Simulation summary

## TiAl8 (I4/mmm)
r2SCAN results
V/N: 16.0 Å³/atom

## NaAlS$_2$ (R$\bar{3}$m, rhombohedral)
PBEsol+U results
effective mass of electrons: 0.22 mₑ

## SeO$_3$ (R$\bar{3}$c, rhombohedral)
r2SCAN results
Voigt–Reuss–Hill shear modulus: 146.0 GPa
E$_{VRH}$: 327.1 GPa
elastic stiffness coefficient c$_{11}$: 289.1 GPa
elastic stiffness coefficient c$_{12}$: -0.02 GPa
elastic stiffness coefficient c$_{13}$: 98.57 GPa
elastic stiffness coefficient c$_{33}$: 370.6 GPa

## K2InBiBr6 (R3)
MACE-MPA-0 (machine-learned potential) results
elastic stiffness coefficient c$_{44}$: 6.44 GPa
Poisson's ratio (Hill): 0.355
longitudinal acoustic velocity (polycrystalline average): 2.490 km/s
polycrystalline shear wave velocity: 1.180 km/s
elastic Debye temperature θ$_D$: 114.6 K

## Sc2PdSb3 (P-4m2), -0.75% biaxial strain in the (001) plane
PBEsol results
density of electronic states g(E) within roughly 0.2 eV on either side of the Fermi level: 0.623 states/eV per atom
strain energy E$_s$: 1.069 meV/atom
average in-plane stress (tensile positive): -1.111 GPa

## CaSi$_2$O$_5$ (Cmcm, orthorhombic)
HSE06 results
theoretical direct band gap: 6.328 eV

## YFeIn (C2/m, monoclinic)
r2SCAN+rVV10 results
remark: doubtful: it includes the strain energy of another functional's geometry
heat of formation: -0.19 eV atom⁻¹

## HCl (Pnma, orthorhombic), at 1.5 GPa
rev-vdW-DF2 results
Voigt–Reuss–Hill shear modulus: 8.93 GPa
E$_{VRH}$: 22.41 GPa
Poisson's ratio (Hill): 0.255

## La$_4$Ti$_3$O$_{12}$ (R$\bar{3}$, rhombohedral), +1.6% biaxial strain in the (0001) plane
evGW@r2SCAN results
theoretical direct band gap: 5.479 eV
lab value: unstrained La4Ti3O12 (R-3): band gap = 3.9 eV (powder, diffuse reflectance)

## MnFe$_3$Co$_3$Pt (Pmm2, orthorhombic), +2.4% biaxial strain in the (010) plane, other dimensions held
BEEF-vdW results
net magnetic moment μ: 2.14 Bohr magnetons per atom

## CoPdAu$_2$In (P3m1, trigonal)
HSE06 results
net magnetic moment μ: 0.00 Bohr magnetons per atom

## Cd8S5Se2Te (P3m1)
Stillinger-Weber (force field) results
lowest zone-centre optic mode frequency (negative when imaginary): 28.23 cm⁻¹

## Mg3Hg2SeTe4 (R3m), +1% biaxial strain in the (0001) plane
HSE06 results
V/N: 33.3 Å³/atom

## Ti$_3$NbMn$_4$ (Pmmm, orthorhombic)
r2SCAN results
V/N: 13.3 Å³/atom

## In$_2$SnTe (Pmn2$_1$, orthorhombic)
PBEsol results
density of electronic states g(E) within roughly 0.2 eV on either side of the Fermi level: 0.096 states/eV per atom

## CoAuInSb (P$\bar{1}$, triclinic)
mBEEF results
remark: doubtful: it includes the strain energy of another functional's geometry
energy per atom referenced to the Pmn21 atomic arrangement: 5.613 meV/atom

## Ti$_2$FeIr$_2$CuGa$_2$ (P$\bar{4}$m2, tetragonal), -1% biaxial strain in the (001) plane
PBEsol+SOC results
net magnetic moment μ: 0.09 Bohr magnetons per atom

## UNiSb2 (P4/nmm)
PET-OMat-S (machine-learned potential) results
remark: not the ground state
V/N: 21.6 Å³/atom

## Mg$_2$SbP$_3$ (Cmc2$_1$, orthorhombic)
DD-r2SCANH results
theoretical direct band gap: 1.970 eV

## Hf$_4$TiSe$_5$Te$_5$ (P3m1, trigonal), +0.75% uniaxial strain along [1-100]
rev-vdW-DF2 results
V/N: 26.8 Å³/atom

## La$_2$FeAlO$_6$ (P4/mmm, tetragonal)
MACE-MPA-0 (machine-learned potential) results
lowest zone-centre optic mode frequency (negative when imaginary): -160.9 cm⁻¹

## HfMoW2O10 (Cm)
PBEsol results
density of electronic states g(E) within roughly 0.4 eV on either side of the Fermi level: 0.250 states/eV per atom
spin polarisation in the vicinity of the Fermi level: 5.82 %
maximum site-projected spin moment: 0.648 μ_B

## BaTiO3 (Amm2)
rigid-ion Morse (force field) results
remark: doubtful
V/N: 12.8 Å³/atom
lab value: volume = 12.85 Å³/atom (diffraction)

## HfTi$_2$PdNi$_3$P$_4$ (Pm, monoclinic)
PBEsol results
lowest zone-centre optic mode frequency (negative when imaginary): 121.1 cm⁻¹